PBE+D3 run on Be3Cd4SeTe6 in Cm finished: ΔEf = -0.3 eV atom⁻¹
PBE0@PBE run on LiNaSe in F-43m, -1.5% biaxial strain in the (001) plane finished: theoretical minimum direct energy gap = 4.098 eV
DFT-PBEsol run on fluorite cadmium fluoride, -3.6% biaxial strain in the (001) plane finished: lowest ω_opt(Γ) (< 0 if imaginary) = 235.4 cm⁻¹, mean electronic dielectric constant ε∞ = 2.920, long-wavelength index of refraction (isotropic average) = 1.709, birefringence (ne − no) = 0.026 [observed: unstrained CdF2 (Fm-3m): refractive index = 1.56 (at 589 nm, 298 K); unstrained CdF2 (fluorite, Fm-3m): electronic permittivity = 2.4]
PET-OMat-S (machine-learned potential) run on Zn2Te3O8 in C2/c, +1% biaxial strain in the (001) plane finished: atomic volume = 16 A^3/atom [observed: unstrained Zn2Te3O8 (C2/c): volume = 14.82 Å³/atom (diffraction)]
DFT (LDA) run on Li2TaNbS6 in R3 finished: conduction-band effective mass = 0.51 m₀
SCAN run on ordered Zr0.25Ti0.75Si in Pm finished: density of states within about 0.4 eV of the Fermi energy = 0.347 states/eV per atom
AM05 run on AuMnSb in I-4m2, on the lattice of CuMnSb finished: theoretical band gap = 0.0 eV
DFT-r2SCAN run on CoIrRuSi6 in Imm2 finished: density of states within about 0.2 eV of the Fermi energy = 0.315 states/eV per atom
GFN1-xTB (tight binding) run on ordered Sn0.125Ge0.875 in Pmm2 finished: density of states within about 0.2 eV of the Fermi energy = 0.029 states/eV per atom
DFT-r2SCAN run on Al2CoNi in P4/mmm, at 12 GPa (remark: without LO-TO splitting) finished: highest Γ-point phonon frequency = 433 cm⁻¹
PET-OMAD-S+D3(BJ) (machine-learned potential) run on BiBr3 (bismuth bromide) in P-31m finished: atomic volume = 32 A^3/atom [observed: BiBr3 (C2/m): volume = 36.37 Å³/atom (diffraction)]
DFT-r2SCAN run on CNbSiTa in R3m finished: ΔEf = -0.4 eV atom⁻¹
DFT (LDA) run on Cd4S6Sn in Cc finished: conduction-band effective mass = 0.15 m₀
PW91 run on hexagonal chromium disilicide finished: atomic volume = 12 A^3/atom [observed: volume = 12.02 Å³/atom (diffraction)]
DFT-r2SCAN run on ReS8W3 in P-6m2, at 1.5 GPa finished: density of states within about 0.4 eV of the Fermi energy = 0.232 states/eV per atom
MACE-MPA-0 (machine-learned potential) run on GeN2OSi in P21, +1.5% biaxial strain in the (010) plane, other dimensions held finished: elastic strain energy = 4.449 meV per atom, direction-averaged in-plane stress σip (positive for tension) = 3.627 GPa
DFT (LDA) run on ordered Cd0.5Zn0.5H2 in Cmmm finished: ΔEf = 0.1 eV atom⁻¹
PBE0 run on CuPt-ordered In2PAs in R3m finished: theoretical band gap = 1.5 eV
DFT-PBE run on Zn2SeS in P-4m2, +2% biaxial strain in the (001) plane, other dimensions held finished: elastic strain energy = 7.689 meV per atom, direction-averaged in-plane stress σip (positive for tension) = 2.681 GPa
HSE06@PBE run on CaInP2Rb in P-4m2, +1.2% biaxial strain in the (001) plane finished: theoretical minimum direct energy gap = 1.558 eV
DFT-PBEsol run on TiHfCN in R-3m, -2% uniaxial strain along [11-20] finished: atomic volume = 11 A^3/atom
DFT-PBE run on ordered Sn0.125Si0.875 in Pm finished: atomic volume = 22 A^3/atom
DFT-PBEsol run on GaO3Sc in C2/m (remark: doubtful) finished: harmonic mean of the directional hole effective masses = 2.086 m₀
LDA (VWN) run on SeTe in P4/mmm, -2.25% uniaxial strain along [110] finished: density of states within about 0.2 eV of the Fermi energy = 0.531 states/eV per atom, avg. Fermi velocity vF = 13.98 10⁵ m/s